First-principles data

[DFT-PBE] rhombohedral GeTiZr₂ (R3̄m) (remark: not the ground state): magnetic moment per atom = 0.00 μB per atom
[PBE+U] triclinic K₂Mn₃O₁₄Si₅ (P1̄): magnetic moment per atom = 0.21 μB per atom
[DFT-PBE] tetragonal CoSi₂TaZr (I4̄m2), -1% (001) biaxial strain: magnetic moment per atom = 0.34 μB per atom
[rSCAN] PbO-type iron monotelluride: magnetic moment per atom = 1.22 μB per atom
[PBE+U] hexagonal Eu₂Ga₃Ir (P6₃/mmc): magnetic moment per atom = 2.38 μB per atom
[PBE0] cubic BiLuNi (F4̄3m), fixed LuNiSb cell: magnetic moment per atom = 0.00 μB per atom
[DFT-PBE] rhombohedral vanadium(II) oxide (R3̄m), under uniaxial strain of +1% in the [0001] direction: magnetic moment per atom = 0.00 μB per atom
[AM05] YFeTe3 (Pm-3m) (remark: doubtful): magnetic moment per atom = 0.57 μB per atom
[PBE+U] monoclinic F₅Fe₂LiO (Pc): magnetic moment per atom = 0.00 μB per atom
[DFT (LDA)] CoFe (Cmmm), +2.25% uniaxial strain along [001], other dimensions held: magnetic moment per atom = 2.17 μB per atom [experiment: unstrained CoFe (Pm-3m): saturation moment per atom = 2.5 μB (0 K)]
[DFT (LDA)] CoRhNiAl3 (P4mm), on the lattice of IrRhNiAl3: magnetic moment per atom = 0.07 μB per atom
[PBE+U] Eu4Fe3C6 (R-3m): magnetic moment per atom = 1.97 μB per atom
[PBE+U] monoclinic Br₆GdLi₃ (C2/c): magnetic moment per atom = 0.70 μB per atom
[DFT-PBE] C14 ScFe2 (P63/mmc), on the lattice of TaFe2: magnetic moment per atom = 0.75 μB per atom [experiment: ScFe2 (P63/mmc): net moment = 0.773 μB/atom (at 4 K, from magnetisation isotherms, on a powder)]
[AM05] hexagonal FeMnSb (P6̄2m), fixed MnFeAs cell: magnetic moment per atom = 1.40 μB per atom
[DFT-PBEsol] orthorhombic FGaMnO₅Sr₂ (Pmmm), shear strain of +4.5% between the [100] and [001] directions (remark: not the ground state): magnetic moment per atom = 0.30 μB per atom